First-principles data

| compound | symmetry | system | functional | remark | result | experimental value |
|---|---|---|---|---|---|---|
| B1 strontium oxide | - | +1.2% biaxial strain in the (110) plane | r²SCAN | - | lowest optical phonon frequency at Γ (imaginary shown as negative) 191.0 cm^-1 | - |
| AuBaCaSb | F-43m, No. 216 | - | WC | - | effective mass of electrons 0.13 m0 | - |
| BeCu2S4Sn | I-42m, No. 121 | - | HSE | - | calculated direct band gap 1.287 eV | - |
| MgAl2O4 | Cmcm | - | LDA | doubtful: it includes the strain energy of another functional's geometry | heat of formation -3.28 eV atom⁻¹ | MgAl2O4 (Fd-3m): formation enthalpy = -2299 kJ/mol, or -3.404 eV/atom (298 K, NIST-JANAF thermochemical tables) |
| Ag2BeS4Sn | I-42m, No. 121 | - | GGA-PBEsol | doubtful: the gap is so narrow that the bands may be inverted | effective mass of electrons 0.10 m0 | - |
| inverse Heusler Mn2FeAl | F-43m | - | RPA@PBEsol | doubtful: it includes the strain energy of another functional's geometry | heat of formation -0.18 eV atom⁻¹ | - |
| AgAl2AsTe2 | I-4m2, No. 119 | - | GGA-PBEsol | - | mean atomic volume 27.5 A^3/atom | - |
| Ge4Hf4SSe3 | I4mm, No. 107 | - | HISS | - | mixing energy relative to HfGeSe and HfGeS in the P4/nmm structure 9.744 meV/atom | - |
| At4Ba4Cl3F | I-42m, No. 121 | - | HSE06+D3 | - | density 5.923 g/cm^3; mean NN distance 3.196 Å; cell length a 7.022 Å; cell parameter along the c axis 17.22 Å; average nearest-neighbor distance at the 4-coordinate Ba site 3.030 Å | - |
| Ir4Mg3In5 | P-43m | - | r2SCAN+rVV10 | - | calculated E_gap 0.00 eV | - |
| diyttrium carbide electride | R-3m, No. 166 | +1.5% shear strain between [11-20] and [1-100] | LDA | - | average DOS within approximately ±0.2 eV of the Fermi level 0.960 states/eV per atom; ⟨v_F⟩ 2.202 10⁵ m/s | - |
| Mo4Nb5Ta3 | I4/mmm, No. 139 | - | HSE | - | average DOS within approximately ±0.4 eV of the Fermi level 0.783 states/eV per atom; ω_max(Γ) of the simulation cell 247.9 cm^-1; mixing energy relative to Ta2Mo and Nb2Mo in the P4/mmm structure 0.223 meV/atom | - |